DFT results

With PBEsol, we obtain for HfVN2 (P4/mmm) (↑↓↑↓ spin stacking of (100) planes) an average volume per atom of 10.2 Å^3/atom.
With LAK, we obtain for Sn2GeSi (P3m1) (+1.5% biaxial strain parallel to (0001), zero out-of-plane strain) an elastic strain energy of 5.358 meV/atom and a mean in-plane normal stress in the tension-positive convention of 1.926 GPa.
With PBE, we obtain for La-123 (Ba2LaCu3O7) (under biaxial strain of -3% in the (001) plane) a DOS within ~0.4 eV of EF of 0.323 states/eV per atom.
Calculations on CuBiAsCl (R3m) (at 1 GPa) with PBE+D3(BJ) yield an average volume per atom of 25.9 Å^3/atom.
As measured, MnPd3 (I4/mmm) has a volume of 14.83 Å³/atom (diffraction). With PET-OMat-S (machine-learned potential), we obtain for Cu3Au-type MnPd3 an average volume per atom of 15.1 Å^3/atom.
Calculations on CuSO4 (I-4) with PBE yield a net magnetization of 0.17 μB/atom.
As measured, GaAlO3 (alloy, R-3c) has a band gap of 6.45 eV (film, XPS energy-loss onset). Calculations on monoclinic GaAlO3 (under biaxial strain of -1% in the (001) plane) with PBE0@PBE yield a calculated minimum direct energy gap of 6.287 eV.
Calculations on an ultrathin sheet of SnO with LDA yield a calculated energy band gap of 2.97 eV.
Calculations on Co3Fe (Pm-3m) with PBE yield a compression modulus of 204 GPa.
Calculations on Ga2Al2SbAs3 (P-4m2) with PBEsol (remark: without LO-TO splitting) yield an ω_max(Γ) of 369 1/cm.
Calculations on HfZrNbN3 (I4mm) (under biaxial strain of -1% in the (110) plane) with PBEsol (remark: doubtful: the average over energy may be far from the value at the Fermi level itself, and can even change the other way) yield a DOS within ~0.2 eV of EF of 0.359 states/eV per atom.
With PET-OMat-S+D3(BJ) (machine-learned potential), we obtain for Sc5GaN6 (P4/mmm) a lowest zone-center optical phonon frequency (negative if imaginary) of -42.78 1/cm.
Calculations on Ga4PAs2Sb (I-42m) with PBEsol yield a density of 5.180 g/cm³, a mean NN distance of 2.421 angstrom, an a of 5.722 angstrom, a lattice parameter c of 11.39 angstrom and an average nearest-neighbor distance at the 4-coordinate Ga site of 2.477 angstrom.
Calculations on SnSiO4 (C2) (+0.5% strain applied along the [010] axis) with PBE yield an a of 9.130 angstrom, a lattice parameter b of 5.297 angstrom, a lattice parameter c of 9.173 angstrom, a density of 3.157 g/cm³, a mean NN distance of 1.768 angstrom and a minimum first-shell coordination distance d_min of Sn of 1.951 angstrom.
Calculations on Cd3Zn2S5 (I4/mmm) (on the lattice of Mg3Zn2S5) with PBEsol yield a lowest zone-center optical phonon frequency (negative if imaginary) of 39.71 1/cm.
With PBE, we obtain for HfZr4O10 (I4/m) a formation enthalpy of -3.35 eV per atom.